Simulation summary

Formula  Symmetry  Case  Method  Result  measured
zircon-type BVO  -  -1.6% biaxial strain in the (001) plane  r2SCAN  lattice parameter a 7.187 Å; unit cell dimension c 6.512 Å; density ρ 6.397 g cm⁻³; average nearest-neighbor distance 1.815 Å; minimum first-shell distance around Bi 2.342 Å; longest center-to-vertex distance in the Bi coordination polyhedron 2.527 Å  unstrained BiVO4 (I41/amd): a = 7.3, c = 6.457 Å (powder); unstrained BiVO4 (dreyerite, I41/amd): density = 6.25 g/cm³ (X-ray)
AlGaSnI6  R3  -  r²SCAN+D3(BJ)  lattice parameter a 7.389 Å; unit cell dimension c 23.41 Å; density ρ 4.398 g cm⁻³; average nearest-neighbor distance 2.628 Å; minimum first-shell distance around I 2.559 Å; longest center-to-vertex distance in the I coordination polyhedron 2.664 Å  -
Be$_3$Hg$_2$ZnS$_6$  P3m1  -3.6% biaxial strain in the (0001) plane  r2SCAN  lattice parameter a 3.559 Å; unit cell dimension c 19.36 Å; density ρ 5.365 g cm⁻³; average nearest-neighbor distance 2.196 Å; minimum first-shell distance around Hg 2.427 Å; longest center-to-vertex distance in the Hg coordination polyhedron 2.519 Å  -
Ni$_6$SiSb  P4/mmm  -  r2SCAN  lattice parameter a 3.595 Å; unit cell dimension c 7.110 Å; density ρ 9.071 g cm⁻³; average nearest-neighbor distance 2.463 Å  -
Y$_6$C$_3$Se$_2$S  C2/m  at 3 GPa  r2SCAN  lattice parameter a 6.446 Å; b lattice parameter 11.16 Å; unit cell dimension c 6.785 Å; density ρ 5.446 g cm⁻³; average nearest-neighbor distance 2.598 Å; minimum first-shell distance around S 2.833 Å  -
W$_4$SeTe$_7$  Cm  -  r²SCAN+rVV10  lattice parameter a 28.91 Å; b lattice parameter 3.507 Å; unit cell dimension c 6.074 Å; density ρ 9.417 g cm⁻³; average nearest-neighbor distance 2.675 Å; conventional-cell β 102.1 °  -
Pb5S2Se2Te  R3m  -1% uniaxial strain along [0001]  HSE06  lattice parameter a 4.367 Å; unit cell dimension c 52.82 Å; density ρ 7.914 g cm⁻³; average nearest-neighbor distance 3.052 Å; minimum first-shell distance around Te 3.209 Å; longest center-to-vertex distance in the Te coordination polyhedron 3.213 Å  -
wurtzite AlSb  P63mc  -  r2SCAN  lattice parameter a 4.354 Å; unit cell dimension c 7.178 Å; density ρ 4.191 g cm⁻³; average nearest-neighbor distance 2.672 Å  AlSb (sphalerite, F-43m): density = 4.218 g/cm³
B$_4$N$_2$PAs  P3m1  -  r2SCAN  lattice parameter a 2.945 Å; unit cell dimension c 9.865 Å; density ρ 3.970 g cm⁻³; average nearest-neighbor distance 1.712 Å; minimum first-shell distance around As 1.916 Å; longest center-to-vertex distance in the As coordination polyhedron 2.062 Å  -
Ta2PtPd  Cmmm  -  r2SCAN  lattice parameter a 5.614 Å; b lattice parameter 8.195 Å; unit cell dimension c 2.797 Å; density ρ 17.12 g cm⁻³; average nearest-neighbor distance 2.797 Å; minimum first-shell distance around Pt 2.797 Å  -
3R-niobium diselenide  -  -1% uniaxial strain along [11-20]  r²SCAN+D3(BJ)  lattice parameter a 3.458 Å; unit cell dimension c 19.18 Å; density ρ 6.333 g cm⁻³; average nearest-neighbor distance 2.592 Å; minimum first-shell distance around Se 2.590 Å; longest center-to-vertex distance in the Se coordination polyhedron 2.603 Å  unstrained NbSe2 (3R, R3m): a = 3.45, c = 18.88 Å (phase reported at Nb excess x about 0.11); unstrained NbSe2 (hexagonal, high-temperature form): density = 6.46 g/cm³
B$_2$PSb  R3m  +1.5% biaxial strain in the (11-20) plane  r2SCAN  lattice parameter a 3.505 Å; unit cell dimension c 17.33 Å; density ρ 4.757 g cm⁻³; average nearest-neighbor distance 2.047 Å; minimum first-shell distance around P 1.949 Å; longest center-to-vertex distance in the P coordination polyhedron 2.129 Å  -
CaZnGa2Al  I-4m2  -1.5% biaxial strain in the (001) plane  r2SCAN  lattice parameter a 4.097 Å; unit cell dimension c 11.11 Å; density ρ 4.845 g cm⁻³; average nearest-neighbor distance 2.643 Å; minimum first-shell distance around Zn 2.564 Å; longest center-to-vertex distance in the Zn coordination polyhedron 2.564 Å  -
Ti$_2$InAl  P4/mmm  -  r2SCAN  lattice parameter a 2.895 Å; unit cell dimension c 8.343 Å; density ρ 5.639 g cm⁻³; average nearest-neighbor distance 2.827 Å  -
KCaScF6  P-6  -  r2SCAN  lattice parameter a 6.138 Å; unit cell dimension c 3.364 Å; density ρ 3.603 g cm⁻³; average nearest-neighbor distance 2.240 Å  -
Ga2Al4N3As3  Cm  -  PBEsol  lattice parameter a 13.33 Å; b lattice parameter 3.538 Å; unit cell dimension c 8.458 Å; density ρ 4.442 g cm⁻³; average nearest-neighbor distance 2.090 Å; conventional-cell β 105.4 °  -
InAlN$_2$  P3m1  -  PBEsol  lattice parameter a 3.307 Å; unit cell dimension c 5.449 Å; density ρ 5.463 g cm⁻³; average nearest-neighbor distance 1.953 Å; minimum first-shell distance around Al 1.866 Å; longest center-to-vertex distance in the Al coordination polyhedron 1.985 Å  -
pyrite-type ruthenium disulfide  Pa-3  at 3 GPa  r2SCAN  lattice parameter a 5.600 Å; density ρ 6.247 g cm⁻³; average nearest-neighbor distance 2.229 Å; minimum first-shell distance around Ru 2.347 Å; longest center-to-vertex distance in the Ru coordination polyhedron 2.347 Å; ΔV/V$_0$ -1.572 %  RuS2 (laurite, Pa-3) at ambient pressure: a = 5.59 Å (natural crystal, X-ray diffraction), density = 6.43 g/cm³
monoclinic NbWTe4 (niobium tungsten telluride)  Cm  -  r²SCAN+rVV10  lattice parameter a 14.52 Å; b lattice parameter 3.548 Å; unit cell dimension c 6.520 Å; density ρ 8.336 g cm⁻³; average nearest-neighbor distance 2.761 Å; conventional-cell β 111.0 °  -
TiTaCu$_2$  P-6m2  -  r2SCAN  lattice parameter a 2.743 Å; unit cell dimension c 9.077 Å; density ρ 9.992 g cm⁻³; average nearest-neighbor distance 2.743 Å  -
SnGe$_3$  P-4m2  +1% biaxial strain in the (001) plane  r2SCAN  lattice parameter a 4.211 Å; unit cell dimension c 5.880 Å; density ρ 5.360 g cm⁻³; average nearest-neighbor distance 2.540 Å; minimum first-shell distance around Sn 2.628 Å; longest center-to-vertex distance in the Sn coordination polyhedron 2.628 Å  -
Mg$_2$CdZnO$_4$  Cm  +0.5% biaxial strain in the (001) plane  r2SCAN  lattice parameter a 12.11 Å; b lattice parameter 3.358 Å; unit cell dimension c 5.766 Å; density ρ 4.670 g cm⁻³; average nearest-neighbor distance 1.995 Å; minimum first-shell distance around Cd 2.144 Å  -
ZrTa$_2$Rh$_9$  P-3m1  -1% uniaxial strain along [11-20]  r2SCAN  lattice parameter a 5.493 Å; unit cell dimension c 6.742 Å; density ρ 13.09 g cm⁻³; average nearest-neighbor distance 2.707 Å; minimum first-shell distance around Ta 2.720 Å; longest center-to-vertex distance in the Ta coordination polyhedron 2.747 Å  -
KYS$_2$  P-3m1  -  r2SCAN  lattice parameter a 4.008 Å; unit cell dimension c 7.555 Å; density ρ 3.035 g cm⁻³; average nearest-neighbor distance 2.883 Å; avg. distance from S to its 3 NNs 2.766 Å  -
BeCdSe$_2$  Cm  -1.5% biaxial strain in the (010) plane  r2SCAN  lattice parameter a 12.87 Å; b lattice parameter 3.964 Å; unit cell dimension c 6.953 Å; density ρ 5.291 g cm⁻³; average nearest-neighbor distance 2.324 Å; minimum first-shell distance around Cd 2.609 Å  -
In$_2$AlP$_2$As  I-4m2  at 3 GPa  r2SCAN  lattice parameter a 4.062 Å; unit cell dimension c 17.24 Å; density ρ 4.593 g cm⁻³; average nearest-neighbor distance 2.458 Å; minimum first-shell distance around Al 2.377 Å; longest center-to-vertex distance in the Al coordination polyhedron 2.377 Å  -
BaSrPtGa  R3m  at 2 GPa  PBEsol  lattice parameter a 4.394 Å; unit cell dimension c 22.67 Å; density ρ 6.435 g cm⁻³; average nearest-neighbor distance 2.877 Å; ⟨d⟩ from the Pt site to its 3 NNs 2.537 Å  -
Ga$_5$PAs$_4$  I-4m2  +0.8% biaxial strain in the (001) plane  HSE06  lattice parameter a 4.019 Å; unit cell dimension c 28.00 Å; density ρ 4.988 g cm⁻³; average nearest-neighbor distance 2.444 Å; minimum first-shell distance around Ga 2.406 Å; longest center-to-vertex distance in the Ga coordination polyhedron 2.461 Å  -
InAl$_5$N$_4$As$_2$  R3  +1.6% biaxial strain in the (0001) plane  r2SCAN  lattice parameter a 6.113 Å; unit cell dimension c 17.96 Å; density ρ 3.906 g cm⁻³; average nearest-neighbor distance 1.999 Å; minimum first-shell distance around N 1.843 Å; longest center-to-vertex distance in the N coordination polyhedron 1.953 Å  -
BaSr2CaO4  Cmmm  -1.6% biaxial strain in the (001) plane  r2SCAN  lattice parameter a 7.215 Å; b lattice parameter 10.17 Å; unit cell dimension c 3.685 Å; density ρ 5.118 g cm⁻³; average nearest-neighbor distance 2.500 Å; minimum first-shell distance around Ba 2.657 Å  -
tetragonal BeZnSnPbAs4  #82  -  r2SCAN  lattice parameter a 5.778 Å; unit cell dimension c 11.65 Å; density ρ 5.978 g cm⁻³; average nearest-neighbor distance 2.398 Å  -
C40 chromium disilicide  -  +4.5% uniaxial strain along [11-20]  HSE06  lattice parameter a 4.390 Å; unit cell dimension c 6.218 Å; density ρ 5.076 g cm⁻³; average nearest-neighbor distance 2.427 Å; minimum first-shell distance around Si 2.413 Å; longest center-to-vertex distance in the Si coordination polyhedron 2.608 Å  unstrained CrSi2 (C40, P6222): density = 4910 kg/m³; unstrained CrSi2 (hexagonal, P6222): a = 4.431, c = 6.371 Å